Calculated properties

- silicon carbide (SiC) [P-3m1], without spin polarization: r2SCAN calculated band gap 0.6 eV; vs expt.: SiC (6H): band gap 3.0 eV (indirect, approximate)
- Tl2SrTe2 [P4/nmm]: HSE06 calculated band gap 0.4 eV
- YAl3Te6 [P2/m]: r2SCAN+rVV10 calculated band gap 1.1 eV
- NaAlS2 [R-3m]: HSE06 calculated band gap 3.6 eV
- alpha-arsenic triselenide, start: r²SCAN: GW (G0W0@r2SCAN) calculated band gap 2.2 eV; vs expt.: band gap 1.99 eV (an indirect gap, at 10 K, by electroabsorption, on a single crystal)
- Nd10SiO4(AsO4)9 [I-4]: HSE06 (remark: 4f levels left out) calculated band gap 0.0 eV
- Pb5O6 [R3c]: HSE06 with spin-orbit coupling calculated band gap 2.6 eV
- NaSn2F5 [P42/nbc]: DD-RSH-CAM with spin-orbit coupling calculated band gap 6.1 eV
- AcCdAsSe [Pmmn]: DD-r2SCANH with spin-orbit coupling calculated band gap 1.0 eV
- NaOH·H2O [Pbca]: HSE06 calculated band gap 6.3 eV
- LiCaSb [F-43m]: r2SCAN+rVV10 calculated band gap 1.0 eV
- Sr2YPaO6 [P2_1/c]: r2SCAN calculated band gap 3.9 eV
- Li3Ag14HBr18 [P31m]: HSE06 calculated band gap 2.5 eV
- perovskite strontium hafnium sulfide [Pnma]: r2SCAN calculated band gap 1.8 eV
- NiPtAl2 [P4/mmm]: r2SCAN calculated band gap 0.0 eV
- Hg2CdZnS4 [P2]: r2SCAN calculated band gap 0.6 eV
- Mg3WO6 [R-3]: HSE06 calculated band gap 4.9 eV
- Bi2In11Se16 [R-3m]: r2SCAN+rVV10 calculated band gap 0.0 eV
- TlLa4AlTiTa4O20 [P21]: r2SCAN calculated band gap 2.1 eV
- GdCu8Cd3GaGe3Te4Se12 [Pm]: HSE06 calculated band gap 0.9 eV
- Al3O4F [Cmcm]: PBE0 calculated band gap 7.6 eV
- Ba8SiO6 [I4/mmm]: HSE06 calculated band gap 0.1 eV
- HfTiO4 [C2/c]: HSE06 calculated band gap 4.6 eV; vs expt.: HfTiO4 (orthorhombic, Pbcn): optical gap 3.42 eV (nanostructure, nanocrystalline sputtered film, allowed indirect transition, optical transmission)
- NaSrGaO3 [Pna2_1]: HSE06 calculated band gap 4.6 eV
- MgZr2N3 [I4/mmm]: r2SCAN calculated band gap 0.0 eV
- PbHfS3 [Pnma]: HSE06 with spin-orbit coupling calculated band gap 2.0 eV
- AuVO3 [Imma]: HSE06 calculated band gap 1.6 eV
- Zn2BeTe3 [Cc]: G0W0 with spin-orbit coupling calculated band gap 2.9 eV
- LiIn2N2 [P6_3/mmc]: HSE06 calculated band gap 0.6 eV
- SrMgCdP2 [C2/m]: PBEsol calculated band gap 1.1 eV
- Ba6SbO4(AsO4)3 [R3m]: HSE06 calculated band gap 5.4 eV
- MgWN2 [R3m]: r2SCAN+rVV10 calculated band gap 1.2 eV